First-principles data

[r2SCAN+rVV10] ScAs2Te2 (R-3m, rhombohedral): volume = 26 Å³/atom
[r2SCAN+rVV10] Ba2ZnAsN (P2_1/m, monoclinic): volume = 26 Å³/atom
[DFT (r2SCAN)] SrSF (I4/mmm, tetragonal): volume = 21 Å³/atom
[r2SCAN+rVV10] ScAlO3 (P63/mmc): volume = 10 Å³/atom; vs measured: ScAlO3 (Pnma): volume 9.30 Å³/atom (293 K, diffraction)
[DFT (r2SCAN)] RbAcTiO4 (P2_12_12_1, orthorhombic): volume = 17 Å³/atom
[DFT (r2SCAN)] CaRu2Be3 (P6/mmm, hexagonal): volume = 13 Å³/atom
[r2SCAN+rVV10] ZnIn2S4 (P2_1/m, monoclinic): volume = 23 Å³/atom; vs measured: ZnIn2S4 (R3m): volume 22.90 Å³/atom (diffraction)
[rev-vdW-DF2] SrSeO3 (P2_1/m, monoclinic): volume = 15 Å³/atom; vs measured: volume 15.29 Å³/atom (295 K, diffraction)
[DFT (r2SCAN)] CoPt4CuAl2 (P4/mmm, tetragonal): volume = 14 Å³/atom
[optB86b-vdW] Cu2CdI4 (C2/m, monoclinic): volume = 31 Å³/atom
[DFT (r2SCAN)] DyNiAl (P-62m, hexagonal): volume = 18 Å³/atom
[r2SCAN+rVV10] 1T-Sc2CCl2 (P-3m1, trigonal): volume = 18 Å³/atom
[DFT (r2SCAN)] Ba5Ta2O10 (C2/m, monoclinic): volume = 18 Å³/atom
[DFT (r2SCAN)] CaZnSi (P6_3/mmc, hexagonal): volume = 21 Å³/atom
[DFT (r2SCAN)] VAs (Cmcm): volume = 16 Å³/atom
[DFT (PBE)] LaAl (Cmcm, orthorhombic): volume = 29 Å³/atom
[DFT (r2SCAN)] Ga2SnTe4 (I-4, tetragonal): volume = 34 Å³/atom
[r2SCAN+rVV10] Tl2Cu2SiSe4 (Ibam, orthorhombic): volume = 23 Å³/atom
[DFT (PBE)] PaPt (Pm-3m, cubic): volume = 22 Å³/atom
[DFT (r2SCAN)] BaPrFe2Si6 (P4mm): volume = 18 Å³/atom
[DFT (r2SCAN)] Ca3MgV2O9 (P-3c1, trigonal): volume = 11 Å³/atom
[DFT (r2SCAN)] Pb3ZnSnGe4O14 (C2, monoclinic): volume = 14 Å³/atom
[r2SCAN+rVV10] LiTl2CoCl6 (Fm-3m): volume = 22 Å³/atom
[r2SCAN+rVV10] Mg2Zr3 (P-3m1, trigonal): volume = 23 Å³/atom